Formula  Space group  System  Method  Remark  Result  observed
TeO2  No. 15  -  DD-r²SCANH  -  calculated minimum direct band gap 5.590 eV  TeO2 (alpha-TeO2 (paratellurite), P41212): smallest direct gap = 3.79 eV (powder, diffuse reflectance spectroscopy)
BaAg2SiO3Se  Cmm2  -  r²SCAN  -  atomic volume 17.9 Å³ per atom  -
SnNb2Ti  No. 131  -  HISS  without LO-TO splitting  maximum zone-center phonon frequency (no LO-TO splitting) 313 1/cm  -
delta-WN  -  +6.75% shear strain between [0001] and [1-100]  HSE03  -  mean density of states in a window of roughly ±0.2 eV centred on EF 0.472 states/eV per atom; mean Fermi velocity ⟨vF⟩ 7.262 10⁵ m/s; E_strained − E_unstrained 18.66 meV/atom; tangential stress 7.998 GPa  -
BiInSr2O2Te3  No. 8  -  r²SCAN+rVV10  doubtful: it includes the strain energy of another functional's geometry  E_form -1.58 eV/atom  -
K4TlInCl6  C2/m  +0.5% biaxial strain in the (010) plane  HSE  -  calculated minimum direct band gap 4.352 eV; E_strained − E_unstrained 0.151 meV/atom; mean in-plane stress σ∥ (positive = tensile) 0.146 GPa  -
AlNi6S2  No. 107  -  PET-OMat-S (machine-learned potential)  -  lowest optical-branch frequency at the BZ center (negative for an imaginary mode) 40.30 1/cm  -
TlSnAgS3  No. 63  -  MS-B86bl  -  absorption edge at α = 10 μm⁻¹ 1.582 eV; spectral reflectance at 589 nm 37.95 %; optical constant n at 589 nm 4.097; extinction coefficient at 589 nm 0.658; optical constant n at 193 nm 1.523; extinction coefficient at 193 nm 1.574  -
C10H9NO2  No. 4  at 1 GPa  rVV10  -  atomic volume 8.8 Å³ per atom  C10H9NO2 (P21) at ambient pressure: volume = 9.85 Å³/atom (294 K, diffraction)
C17H13F3O5S  No. 2  at 1 GPa  rVV10  doubtful  a-axis lattice constant 7.943 angstrom  -
Zn2Sn3CaO6  No. 35  -  r²SCAN+D3(BJ)  -  E_form -1.57 eV/atom  -
Nb3HfO8  No. 166  -  PET-OMAD-S (machine-learned potential)  -  atomic volume 10.2 Å³ per atom  -
Pt3W2  No. 139  -  optB88-vdW  -  calculated Eg 0.00 eV  -
TiRh4Zn2Ge  P4/mmm  -  r²SCAN  -  mean density of states in a window of roughly ±0.2 eV centred on EF 0.284 states/eV per atom  -
Cd2Ba7Li2P12O40  No. 2  -  MACE-MPA-0 (machine-learned potential)  -  atomic volume 15.1 Å³ per atom  -
Ag3Rh3Ir6Al4  Cm  at 8 GPa  HSE  -  mean density of states in a window of roughly ±0.4 eV centred on EF 0.563 states/eV per atom  -